DFT results

According to r²SCAN, KNa3B32P36 (P-4m2) has a ρ_calc of 2.82 g/cm³, a decomposition energy (negative if stable) of 30 meV/atom and a cohesion energy of 4.95 eV/atom.

At the r²SCAN level, the (010) surface of Ir3GeSi2 (Pnma) shows a surface energy σ of 1.83 J/m^2.

According to r²SCAN, RbTa8C4Se8 (R3m) has an enthalpy of formation of -0.96 eV/atom.

According to r²SCAN, HfZrC (P3m1) has a ρ_calc of 9.20 g/cm³, a cohesion energy of 7.26 eV/atom and a Fermi-level density of states of 0.526 per eV per atom.

According to HSE06+D3, CdGeN2 (I-42d) has a magnetic moment per atom of 0.00 μ_B/atom.

At the r²SCAN level, CsAgHfTeS2 (P21/m) (elements: metals) shows a lowest antisite pair formation energy of 1.69 eV.

At the r²SCAN+rVV10 level, TlCl2 (I41/a) shows an enthalpy of formation of -1.04 eV/atom.

At the r²SCAN level, a BeAl2C2(111) slab (I-42d) (remark: may be polar) shows a surface energy σ of 2.33 J/m^2.

According to r²SCAN, Zr6Ti12TaSbO40 (P2) has an average volume per atom of 10.8 Å³ per atom.

According to r²SCAN+rVV10, the (01-12) surface of BaMg2Bi2 (P-3m1) has a surface energy σ of 0.63 J/m^2.

According to evGW0, Li3BN2 (P42/mnm) has a calculated band gap E_g of 5.91 eV.

According to r²SCAN, VS (P2/m) has an average volume per atom of 18.5 Å³ per atom. Experiment gives VS (P63/mmc) a volume of 14.21 Å³/atom (diffraction).

According to r²SCAN, BAs (P63mc) has an enthalpy of formation of -0.10 eV/atom.

According to r²SCAN, PdCu3 (P4/nmm) has a ρ_calc of 9.98 g/cm³, a decomposition energy (negative if stable) of 70 meV/atom, a cohesion energy of 3.98 eV/atom and a Fermi-level density of states of 0.34 per eV per atom.

According to r²SCAN, Fe3B4 (Immm) has a ρ_calc of 6.46 g/cm³, a decomposition energy (negative if stable) of 72 meV/atom, a cohesion energy of 5.69 eV/atom and a Fermi-level density of states of 0.26 per eV per atom.

At the HSE level, LiDyTe2 (R-3m) (remark: 4f levels left out) shows a calculated smallest direct band-gap energy E_g,dir of 2.91 eV and a calculated fundamental gap including spin–orbit effects of 1.24 eV.

According to r²SCAN, Ag7CmNbV7O8F32 (P1) (remark: the magnetic order is undecided) has a highest magnetic moment on any atom of 6.44 μ_B, a magnetic polarization J of 0.14 T and a min(E_non-FM) − E_FM of 0.0 meV per magnetic atom.

At the r²SCAN+rVV10 level, Nb4Pt4In3Ga (Pmm2) shows a modulus of rigidity of 60 GPa and an E of 162 GPa.

According to r²SCAN, against HSE06's band edges, N substituting for O (NO) in CaGeO3 garnet has a donor transition level below the conduction band minimum of 2.98 eV, a depth of the deepest N level of 2.09 eV and an acceptor energy level E_A measured from the top of the valence band of 2.48 eV.

At the r²SCAN+D4 level, ThHf2S6 (P-31m) shows a modulus of rigidity of 18 GPa and an E of 46 GPa.

According to r²SCAN, a ZnAl2SiN4(22-3) slab (Cm) (remark: may be polar) has a surface energy σ of 2.53 J/m^2.

At the r²SCAN level, Y2Cu15 (R-3m) shows an enthalpy of formation of -0.11 eV/atom.

At the HSE level, CaRh2O4 (Pnma) shows an average volume per atom of 10.7 Å³ per atom. As measured, CaRh2O4 (Pnma) has a volume of 10.48 Å³/atom (diffraction).

According to r²SCAN+rVV10, SiTe4O4F20 (I-4) has an average volume per atom of 15.7 Å³ per atom.

At the r²SCAN level, ScZr3N (Pm-3m) shows a γ (most stable face and termination, N-rich limit) of 1.45 J/m^2 and a Φ (lowest-energy face, lowest-energy termination, N-rich limit) of 3.27 eV.

According to r²SCAN, the (111) surface of Zr2NbGe2 (P4/mbm) has a surface energy σ of 2.04 J/m^2.

According to r²SCAN, a ScNbN(110) slab (P4/nmm) has an electron work function of 3.45 eV.

At the r²SCAN+rVV10 level, Ir2As (Fm-3m) shows a modulus of rigidity of 93 GPa and an E of 250 GPa.

According to r²SCAN, Zr3Bi (Cmcm) has an average volume per atom of 23.9 Å³ per atom.

According to r²SCAN, Ru4Si3 (Pnma) has an average volume per atom of 12.7 Å³ per atom.

According to r²SCAN, interstitial He (He_{i}) in Ru3Ge4As3 (Im-3m) (remark: in a cell of 20 atoms) has an E_b of one added He atom of -1.25 eV and a relaxation volume Ω_rel of an interstitial helium atom of 2.5 Å3.

At the HSE level, GaPO4 (Pna21) shows a calculated band gap E_g of 6.72 eV. Experimentally, GaPO4 (P3121) has a band gap of 7.1 eV.